1. Mg2SiO4 in Cmc21, Nb substituting for Mg (4-fold site), 1 in 12: HSE06 cell length a 2.767 Å, cell parameter along the b axis 9.498 Å, c-axis length 9.423 Å, relative variation of the volume per atom 2.318 %
2. ScCoSn4 in Fmmm, neutral H interstitial, 24-atom cell, from the pure elements: PBEsol defect formation enthalpy ΔH_f 0.12 eV
3. AsIn2P in Cm, selenium-for-phosphorus substitution (SeP) (site 1 of 4), 1 out of 8: PBEsol (remark: doubtful: it relaxed to a cell whose proportions differ from the given one's by over 8%) substitution energy E_sub 0.02 eV
4. BaSrMn2O5 in P4/mmm, Ti substituting for Mn, 1 in 8: r2SCAN (remark: not the ground state) DOS within ~0.4 eV of E_F 0.138 states/eV per atom, near-E_F spin polarization 98.86 %, total spin moment per cell 29 μ_B, maximum spin magnetic moment on a single atom 3.660 μ_B
5. A15 PdV3, calcium-for-vanadium substitution (Ca_V), 1 out of 24: PBEsol substitution energy E_sub 2.44 eV
6. CuGa3La in Fmm2: r2SCAN elastic Debye temperature θ_D 329.0 K [experimental value: CuGa3La (I4mm): Debye temperature 328 K (powder, calorimetric, heat capacity)]
7. Ge6Hf4Ru7 in Im-3m, yttrium-for-hafnium substitution (YHf), 1 out of 8: PBEsol substitution energy E_sub 0.01 eV
8. BaMn2O14Si4Sr2 in C2, neutral silicon vacancy (VSi) (site 2 of 2), 46-atom supercell, elemental reference states: N12 (remark: doubtful: it includes the strain energy of another functional's geometry) defect formation enthalpy ΔH_f 9.65 eV
9. Pt3Al in I4/mcm: HSE06 DOS within ~0.4 eV of E_F 0.373 states/eV per atom
10. HfMgO7Ti2 in C2, neutral native titanium interstitial (Ti_i), 33-atom supercell: DD-RSH-CAM (remark: doubtful) theoretical largest energy gap near the Fermi level 3.571 eV
11. MgSc2Si2 in P4/mbm: PET-OMat-S (machine-learned potential) Voigt–Reuss–Hill shear modulus 56.69 GPa, VRH-averaged elastic modulus E 139.7 GPa, elastic tensor component C11 152.1 GPa, elastic tensor component C12 39.28 GPa, elastic tensor component C13 71.78 GPa, elastic tensor component C33 113.0 GPa
12. H6Li4Os in R-3c: PBEsol theoretical largest energy gap near the Fermi level 2.649 eV, theoretical energy gap between occupied and unoccupied states 2.649 eV
13. LaCu2P2 in P4/nmm, (100) surface, 8.4 Å film: PBEsol DOS within ~0.2 eV of E_F 0.217 states/eV per atom
14. CuTiO3 (copper(II) titanate) in P-1, neutral titanium vacancy (VTi), 30-atom supercell: r2SCAN average outward relaxation of the first-neighbor shell around the defect 0.195 Å, maximum atomic displacement in the host lattice 0.330 Å
15. Ti5V8 in R-3m, neutral interstitial oxygen (O_i), Ti-rich limit, 52-atom supercell: HSE06 (remark: doubtful: it includes the strain energy of another functional's geometry) defect formation enthalpy ΔH_f -6.45 eV
16. Zr6CN2 in P-31m, (10-10) surface, 19.6 Å film: LDA DOS within ~0.2 eV of E_F 0.998 states/eV per atom
17. Ag6La5Sr(100) in Cmmm, 8.0 Å thin film: HSE12s theoretical E_gap 0.00 eV
18. Mo3W5(110) in P4/mmm, 11.1 Å thin film: HSE06 (remark: doubtful: it includes the strain energy of another functional's geometry) surface formation energy 3.60 J/m²
19. BiO3Y in Pna2_1: HSE06 theoretical E_gap 4.27 eV [experimental value: BiO3Y (defective fluorite-type cubic, Fm-3m): smallest direct gap 3.6 eV (film, spectroscopic ellipsometry and optical transmission)]
20. La2Mg(001) in Cmcm, 5.7 Å thin film: HSE06 (remark: doubtful: it includes the strain energy of another functional's geometry) surface formation energy 0.73 J/m²
21. MoSe4Ti in Cm, neutral selenium antisite on the molybdenum site (SeMo), 36-atom supercell, elemental reference states: HSE06+D3(BJ) (remark: doubtful: it includes the strain energy of another functional's geometry) defect formation enthalpy ΔH_f 2.31 eV
22. Bi2CaO6Zr in R3: AM05 theoretical largest energy gap near the Fermi level 3.316 eV, theoretical energy gap between occupied and unoccupied states 3.316 eV
23. AlIrO4 in P2_1/c: r2SCAN V/N 9.8 Å³ per atom
24. Co2CrS4 in P-42m: LDA (remark: doubtful) E_form -0.62 eV/atom
25. Ca2LaO6Ru in Pc: PBEsol+DMFT (remark: not the ground state) largest persistent d-electron local moment in the paramagnet 2.401 μ_B, largest unscreened (instantaneous) d-shell local moment 2.706 μ_B
26. Bi2Ge3O9 in P6_3/m, iridium-for-germanium substitution (IrGe), 1 out of 6: mTASK total spin moment per cell 1 μ_B, maximum spin magnetic moment on a single atom 0.640 μ_B
27. In2KClBr2 in I4/mmm, Rb atom occupying a K lattice site, 1 in 5: r2SCAN optical reflectivity at a wavelength of 589 nm 21.40 %, RI at 589 nm 2.710, extinction coefficient at 589 nm 0.165, RI at 193 nm 1.541, extinction coefficient at 193 nm 1.045
28. MnSe2O5 in C2/c, (001) surface, 10.2 Å film: r2SCAN+rVV10 net magnetic moment μ 0.62 μB/atom
29. Mo3S4 in R-3, indium-for-molybdenum substitution (InMo), 1 out of 12: PBEsol substitution energy E_sub 2.66 eV
30. MoSSe in Pmma, sheet, 2 layers: HSE06+D3 mean nearest-neighbor separation 2.421 Å, height difference Δz between the highest and lowest atoms 9.806 Å, avg. interlayer spacing 6.462 Å
31. EuC2 (europium dicarbide) in I4/mmm, (100)-oriented surface, 7.6 Å thin film: PBEsol DOS within ~0.2 eV of E_F 2.546 states/eV per atom, near-E_F spin polarization 95.53 %, maximum spin magnetic moment on a single atom 6.616 μ_B
32. CrS5SeTa2 in Cm, free-standing 2D crystal, 2-layer-thick film: HSE06+D3(BJ) net magnetic moment μ 0.22 μB/atom